Simulation summary

When Tb<sub>4</sub>CoGa<sub>12</sub> in #229 is calculated with DFT-PBE, the lattice parameter along the a axis is 8.598 Å.
We ran DFT-PBEsol on IrPb in #221 (remark: without LO-TO splitting) and found that its top zone-centre optical mode is 103 cm⁻¹.
When Pt<sub>4</sub>Ni<sub>4</sub>Ge<sub>3</sub>Sn<sub>5</sub> in #6 is calculated with MACE-MPA-0 (machine-learned potential), the lowest zone-center optical phonon frequency (negative if imaginary) is 22.35 cm⁻¹.
We ran PET-OMat-S (machine-learned potential) on RhAuPb<sub>4</sub> in #97 and found that its mean atomic volume is 24.7 Å^3/atom.
When Hf2ZrTiO8 in C222 (+3.6% biaxial strain in the (001) plane) is calculated with DFT-PBEsol (remark: doubtful), the harmonic mean of the directional hole effective masses is 1.951 m_0.
When Ir4Mn3Al in Im-3m is calculated with MACE-MPA-0 (machine-learned potential), the lowest zone-center optical phonon frequency (negative if imaginary) is 84.69 cm⁻¹.
We ran DFT (LDA) on WAs2O7 in P21/c (+2.4% biaxial strain in the (010) plane) and found that its mean atomic volume is 13.9 Å^3/atom.
We ran MS2 on YLuO<sub>3</sub> in #156 (on the lattice of LaLuO3) and found that its calculated minimum vertical band gap is 4.049 eV.
When Sn<sub>4</sub>S<sub>5</sub>Se<sub>3</sub> in #8 is calculated with PET-OMat-S (machine-learned potential), the B<sub>0</sub> is 35 GPa.
When Mn<sub>3</sub>FePd<sub>3</sub>Ni in #44 (+3% uniaxial strain along [100]) is calculated with AM05 (remark: not the ground state), the density of states within about 0.2 eV of the Fermi energy is 0.858 states/eV per atom, the spin polarization near E<sub>F</sub> is -64.78 % and the maximum atom-resolved spin moment is 3.711 Bohr magnetons.
We ran DFT (LDA) on Mn<sub>2</sub>HgCd in #225 and found that its density of states within about 0.2 eV of the Fermi energy is 0.548 states/eV per atom, its Fermi-surface average of v<sub>F</sub> is 4.520 10⁵ m/s and its maximum atom-resolved spin moment is 4.101 Bohr magnetons.
We ran GFN1-xTB (tight binding) on B20 CoSi (-3% biaxial strain in the (001) plane) and found that its mean atomic volume is 11.1 Å^3/atom.
When NbWO<sub>5</sub> in #107 (at 3 GPa) is calculated with DFT-PBE, the calculated bandgap energy is 0.00 eV.
Measurements on NiSi (Pnma) find a volume of 12.15 Å³/atom (diffraction). When MnP-type NiSi is calculated with GFN1-xTB (tight binding) (remark: doubtful: it relaxed to a cell whose proportions differ from the given one's by over 8%), the mean atomic volume is 13.9 Å^3/atom.
Experiment gives unstrained RbNiCl3 (P63/mmc) an ordered moment of 1.2 μB (for Ni, neutron diffraction). We ran DFT-PBEsol on RbNiCl<sub>3</sub> in #194 (+2% uniaxial strain along [0001]) and found that its maximum atom-resolved spin moment is 1.428 Bohr magnetons.
When LiLaPbP<sub>2</sub> in #47 is calculated with PET-OMat-S (machine-learned potential), the B<sub>0</sub> is 57 GPa.